Calculated properties

r2SCAN predicts that tetragonal MgSeO$_4$ (magnesium selenate) [I$\bar{4}$] (remark: without LO-TO splitting) has a maximum zone-center phonon frequency (no LO-TO splitting) of 912 cm-1.

HSE06 gives CaTe [P63/mmc] a theoretical minimum direct energy gap of 2.879 eV.

r2SCAN gives tetragonal Ti$_5$InAl$_4$ [P4/mmm] a room-temperature resistivity of 20 μΩ cm.

DSH predicts that tetragonal CsKTe [P4/nmm] has a theoretical minimum direct energy gap of 3.630 eV.

PBEsol predicts that triclinic YSc$_5$WO$_{12}$ [P1] has a formation enthalpy of -3.4 eV per atom.

HSE06 gives Ni2PdSn [P4/mmm] a theoretical E$_g$ of 0.0 eV.

r2SCAN gives orthorhombic CaSn$_3$Se$_4$ [Cmmm] a V/N of 27 Å3/atom.

vdW-DF3-opt2 predicts that trigonal HfTiSe$_2$Te$_2$ [P3m1] has a formation enthalpy of -1.0 eV per atom.

PBEsol gives tetragonal Ba$_4$SbBiO [I4mm] (remark: without LO-TO splitting) a maximum zone-center phonon frequency (no LO-TO splitting) of 242 cm-1.

r2SCAN gives tetragonal CsBaSb [P4/nmm] (remark: doubtful) a directional harmonic mean hole mass ⟨1/m$_h$*⟩⁻¹ of 1.231 m_e.

r2SCAN+D3(BJ) predicts that cinnabar-type mercuric oxide (+3% (11$\bar{2}$0) biaxial strain) (remark: doubtful) has an average nearest-neighbor distance ⟨d$_{NN}$⟩ of 2.030 Å, a shortest Hg–X distance (X in the first shell) of 2.030 Å and a maximum distance from Hg to its first-shell neighbors of 2.033 Å.

HSEsol gives Nb6PtSn [Pm-3] a density of states N(E) averaged over approximately E$_F$ ± 0.2 eV of 1.108 states/eV per atom.

vdW-DF2 gives Mg3CdSSeTe2 [Cm] (remark: doubtful) a directional harmonic mean hole mass ⟨1/m$_h$*⟩⁻¹ of 0.521 m_e.

r2SCAN+D3(BJ) gives tetragonal Zn$_2$SnSiN$_4$ [I$\bar{4}$] (under biaxial strain of +2% in the (001) plane, other dimensions fixed) an E$_{strain}$ of 11.06 meV per atom and a mean in-plane stress σ$_∥$ (positive = tensile) of 7.288 GPa.

r2SCAN+D3(BJ) gives Cs3RbTe2 [P-4m2] (-0.75% biaxial strain in the (001) plane) a lowest zone-center optical phonon frequency (negative if imaginary) of 36.39 cm-1, a ⟨ε$_∞$⟩ of 3.312, a directionally averaged long-wavelength refractive index of 1.820 and an optical birefringence (extraordinary minus ordinary) of 0.004.

rVV10 predicts that orthorhombic Y$_4$Se$_3$SCl$_4$ [Fmm2] has a formation enthalpy of -2.2 eV per atom.

RS-DDH predicts that tetragonal Li$_2$CdSnS$_4$ [I$\bar{4}$2m] (-1.5% (001) biaxial strain) has a theoretical E$_g$ of 3.5 eV. In the lab, unstrained Li2CdSnS4 (orthorhombic, Pmn21) shows a band gap of 3.26 eV.

HSE06 gives D022 TaPd3 [I4/mmm] (+2.4% uniaxial strain along [100]) (remark: without LO-TO splitting) a maximum zone-center phonon frequency (no LO-TO splitting) of 215 cm-1.

PBEsol predicts that rock-salt SrO [Fm-3m] has a V/N of 17 Å3/atom. As measured, it has a volume of 17.19 Å³/atom (298 K, diffraction).

r2SCAN predicts that tetragonal ScAgAu [I4mm] has a lowest zone-center optical phonon frequency (negative if imaginary) of 108.9 cm-1.

MVS gives rhombohedral CoCrF$_6$ [R$\bar{3}$] (at the lattice parameters of CoWF$_6$) a density of states N(E) averaged over approximately E$_F$ ± 0.2 eV of 1.485 states/eV per atom, a spin polarization near the Fermi level of -18.14 % and a largest local magnetic moment (spin contribution) of 3.205 Bohr magnetons.

PET-OMAD-S (machine-learned potential) predicts that rhombohedral TlAsTe$_2$ [R3m] has a C$_{44}$ of 24.17 GPa, a Poisson's ratio ν$_H$ in the Hill approximation of 0.317, a longitudinal acoustic velocity (polycrystalline average) of 2.749 km/s, a speed of sound (shear waves, polycrystal) of 1.424 km/s and a Debye temperature from elastic constants of 153.6 K.

B3LYP gives rhombohedral RaSrSTe [R3m] a theoretical E$_g$ of 3.0 eV.

vdW-DF3-opt2 predicts that CaCdCu4 [F-43m] has a V/N of 15 Å3/atom.

HSE06+D3(BJ) gives HfZrTiO6 [P3m1] a V/N of 13 Å3/atom.

PET-MAD-S 1.6 (machine-learned potential) predicts that LuCu4In [F-43m] (+1.2% biaxial strain in the (001) plane) (remark: without LO-TO splitting) has a maximum zone-center phonon frequency (no LO-TO splitting) of 276 cm-1.

PBEsol predicts that tetragonal BaEu$_4$Y [P4/mmm] (at the lattice parameters of BaEu$_4$Ca) has a magnetization M of 5.0 Bohr magnetons per atom.

rev-vdW-DF2 gives ZrRuAuZn [Pmmm] (on the lattice of ZrRuRhZn) a density of states N(E) averaged over approximately E$_F$ ± 0.2 eV of 0.747 states/eV per atom and a Fermi velocity averaged over the Fermi surface of 3.310 10⁵ m/s.

r2SCAN+rVV10 predicts that MoPt2Se4Te2 [P-3m1] has a density of states N(E) averaged over approximately E$_F$ ± 0.2 eV of 0.309 states/eV per atom, a spin polarization near the Fermi level of 60.50 % and a largest local magnetic moment (spin contribution) of 2.185 Bohr magnetons.

r2SCAN+D3(BJ) predicts that orthorhombic Al$_2$InGaPSb$_3$ [Amm2] has a V/N of 28 Å3/atom.

MACE-MPA-0 (machine-learned potential) gives cubic Co$_2$GaGe [Fm$\bar{3}$m] (+1.5% (001) biaxial strain) an E$_{strain}$ of 2.680 meV per atom and a mean in-plane stress σ$_∥$ (positive = tensile) of 2.474 GPa.

optB88-vdW gives trigonal ZrW$_3$S$_7$Se [P3m1] a density of states N(E) averaged over approximately E$_F$ ± 0.4 eV of 0.398 states/eV per atom.